Calculated properties

When a C_i[0] center in intermetallic Mg14YSn (Amm2) (pure-element reservoirs, 32-atom supercell) is calculated with HSE06 hybrid DFT (remark: doubtful: it includes the strain energy of another functional's geometry), the E_form is 0.49 eV. We ran HSE06 hybrid DFT on an intermetallic Fe5Co3PtNi(110) slab (P4mm) (7.7 Å thick) and found that its near-Fermi-level density of states (DOS, window half-width ≈ 0.2 eV) is 0.141 states/eV per atom, its spin polarization P close to the Fermi level is 23.45 % and its max. atomic spin moment m_s is 3.510 μB. When the (100) surface plane of cadmium tin tungsten oxide (CdSnWO6) (P4_2nm) (4.8 Å thick) is calculated with DFT (PBEsol), the theoretical band gap is 2.64 eV. When CoAl3 (P42/mnm) is calculated with EAM (force field), the volume is 14.9 Å3/atom. We ran HSE06 hybrid DFT on an intermetallic Ta5Mn4Fe(110) slab (P4/mmm) (4.3 Å thick) (remark: doubtful) and found that its magnetic moment per atom is 0.78 μ_B/atom. When a freestanding sheet of Mo2SSe2Te (Cm) (2-layer-thick film) is calculated with DFT (PBEsol), the theoretical band gap is 1.17 eV. We ran DFT-LDA on a neutral Te interstitial in Hf4InTe8 (R-3m) (52-atom cell) and found that its near-Fermi-level density of states (DOS, window half-width ≈ 0.4 eV) is 0.376 states/eV per atom. When a Ni_Ir center (site 2 of 2) in intermetallic TiCrIr6 (P-6m2) (substitution level 1/18) is calculated with r2SCAN meta-GGA, the lattice constant a is 5.411 angstrom, the unit cell dimension c is 4.328 angstrom, the average bond length at the dopant site (12 nearest neighbors) is 2.678 angstrom and the per-atom volume change ΔV/V_0 is -0.931 %. When magnesium cadmium telluride (MgCd3Te4) (Pm) is calculated with WC, the theoretical largest E_g near the Fermi energy is 1.030 eV and the theoretical gap between the highest occupied and lowest unoccupied levels is 1.030 eV. We ran r2SCAN meta-GGA on a D0a NbPt3(100) slab (4.6 Å thick) and found that its surface energy γ is 1.93 J m⁻². We ran r2SCAN+rVV10 on In substituting for Sn in SnSSe (P63mc) (1 in 8) and found that its theoretical gap between the highest occupied and lowest unoccupied levels is 0.000 eV. When a Se_S center (4-fold site) in BiSbOS2 (Cmme) (substitution level 1/12) is calculated with HSE06+D3(BJ), the substitution energy is 0.21 eV. We ran PBEsol0 on LiCu3TiTe4 (P-43m) and found that its median optical transition energy E_med is 5.621 eV. We ran r2SCAN+SOC on Bi substituting for Si in MgLaRhSi2 (I-4m2) (1 in 10) and found that its substitution energy is 0.65 eV. When a (111) film of Cs2ThI6 (about 14 Å thick (on the ordered crystal's own axes), with Cl for the outermost I) is calculated with DFT (PBEsol), the valence band maximum below the vacuum level is 5.64 eV. We ran DFT-LDA on the (11-20) surface of C40 TaSi2 (P6422) (3.2 Å film) and found that its theoretical band gap is 0.00 eV. In experiments on bulk TaSi2 (P6422), the band gap is 0 eV (a metal, no gap).